Computed values

ordered K1.5Li0.5O in Pn-3m by DFT (PBEsol) → energy of formation -1.1 eV per atom
CaGaAlSe4 in Cmcm by r2SCAN meta-GGA (remark: doubtful) → hole mass (harmonic mean over directions) 1.202 m_e
CaAu2Se2 in P-3m1, on the lattice of CaAg2Se2 by DFT-LDA (remark: without LO-TO splitting) → top optical phonon 180 cm⁻¹
MnLi5 in Cmmm, on the lattice of MnPt5 by DFT-LDA → net moment 0.6 μB per atom
AgAu2InSb2 in P-4m2 by r2SCAN meta-GGA → energy of formation -0.1 eV per atom
Cs3TeO4H in P-43m by r2SCAN meta-GGA (remark: without LO-TO splitting) → top optical phonon 782 cm⁻¹
ordered In0.5Ga0.5Sb in P-4m2, [110]–[001] shear strain: +5.4% by DFT (PBEsol) (remark: without LO-TO splitting) → top optical phonon 208 cm⁻¹
CdSe in P21/m, at 1.5 GPa by DFT (PBEsol) → density 5.901 g/cm³, mean distance to the nearest neighbour 2.580 Å, mean distance from the Cd site to its first shell of neighbours 2.743 Å [lab value: CdSe (P63mc) at ambient pressure: density 5.74 g/cm³ (300 K)]
zinc blende Si0.5Ge0.5 in F-43m, +1.5% uniaxial strain parallel to [110] by GFN1-xTB (tight binding) → energy relative to the unstrained cell 1.621 meV/atom, uniaxial stress, positive in tension 1.524 GPa
Zr3NbAl2C2 in P3m1 by WC → calculated band gap 0.0 eV
MgZnGeS4 in I-4 by HSE06 hybrid DFT → calculated smallest direct gap 3.538 eV
Nb3AlC in Pm-3m by r2SCAN meta-GGA → energy of formation -0.3 eV per atom
Si5C in P-6m2, -1% uniaxial strain along [1-100] by HSE06 hybrid DFT → density of states within about 0.4 eV of the Fermi level 0.063 states/eV per atom, energy relative to the unstrained cell 0.955 meV/atom, uniaxial stress, positive in tension -1.862 GPa
LaCuAuGe2 in I-4m2 by DFT (PBEsol) → elastic constant C33 172.8 GPa, elastic constant C44 35.65 GPa, Drude plasma energy (mean over directions) 4.545 eV, Drude plasma energy (in the basal plane) 4.586 eV, Drude plasma energy (along c) 4.461 eV, resistivity times mean free path, ρλ (mean over directions) 17.79 10⁻¹⁶ Ω m²
Mg3BN3 in P63/m by WC → energy relative to the P4/mmm structure -65.73 meV/atom
BaRu2O6 in P-31m, constrained to the CaRu2O6 lattice by PBEsol+DMFT → largest lasting moment of a d shell in the paramagnet 0.461 μB, largest instantaneous moment of a d shell 1.728 μB, mass enhancement of the quasiparticles 1.454
C38-type MnAlGe, at a pressure of 10 GPa by r2SCAN meta-GGA → volume 14 Å³ per atom [lab value: MnAlGe (P4/nmm) at ambient pressure: volume 15.15 Å³/atom (diffraction)]
Ni2AgAu in P2/m by EAM (force field) (remark: without LO-TO splitting) → top optical phonon 231 cm⁻¹
Ag2CuZn in P4mm by PET-MAD-S 1.6 (machine-learned potential) → lowest optical phonon at the zone centre (negative if imaginary) 88.79 cm⁻¹
ZnIn2SnN4 in I-4, constrained to the ZnGa2SnN4 lattice by r2SCAN meta-GGA → lowest optical phonon at the zone centre (negative if imaginary) 107.8 cm⁻¹
InBiSb2Se2Te4 in Pm by BEEF-vdW → hole mass (harmonic mean over directions) 0.329 m_e
Hf2NiAg in Fm-3m by DFT (PBEsol) → density of states within about 0.2 eV of the Fermi level 1.116 states/eV per atom, mean Fermi velocity 3.510 10⁵ m/s
CaMgAgAuCd in C2221 by MS1 → calculated band gap 0.0 eV
Hf3Al2B4 in R32 by DFT (PBEsol) → density of states within about 0.2 eV of the Fermi level 0.129 states/eV per atom
La2NiO2 in I4/mmm by HSE06 hybrid DFT (remark: doubtful: the cell is unstable against strain in DFT) → elastic constant C44 54.95 GPa, Poisson's ratio (Hill average) 0.265, longitudinal speed of sound in a polycrystal 4.930 km/s, transverse speed of sound in a polycrystal 2.788 km/s, elastic Debye temperature 357.1 K
V2In in I4/mmm by HSE06 hybrid DFT → density of states within about 0.2 eV of the Fermi level 0.398 states/eV per atom, mean Fermi velocity 6.239 10⁵ m/s
HfV2N in P4/nmm, constrained to the HfTa2N lattice by r2SCAN meta-GGA (remark: doubtful) → density of states within about 0.2 eV of the Fermi level 0.542 states/eV per atom, spin polarisation near the Fermi level -4.16 %
ordered Sn0.25Si0.75 in Pmma, -1% uniaxial strain parallel to [001] by rSCAN → density of states within about 0.2 eV of the Fermi level 0.087 states/eV per atom
Hf2TiTe6 in P-3m1, (0001) in-plane biaxial strain of +2%, no out-of-plane cell relaxation by HSE06+D3(BJ) (remark: doubtful) → energy relative to the unstrained cell 7.111 meV/atom
Ag2WS4 in I-42m by BEEF-vdW (remark: doubtful: it relaxed to a cell whose proportions differ from the given one's by over 8%) → calculated band gap 1.4 eV
ordered ZnS0.8Se0.2 in I-4 by r2SCAN meta-GGA (remark: without LO-TO splitting) → top optical phonon 333 cm⁻¹
β-BeO, -1% uniaxial strain parallel to [110] by DFT (PBEsol) → lowest optical phonon at the zone centre (negative if imaginary) 178.0 cm⁻¹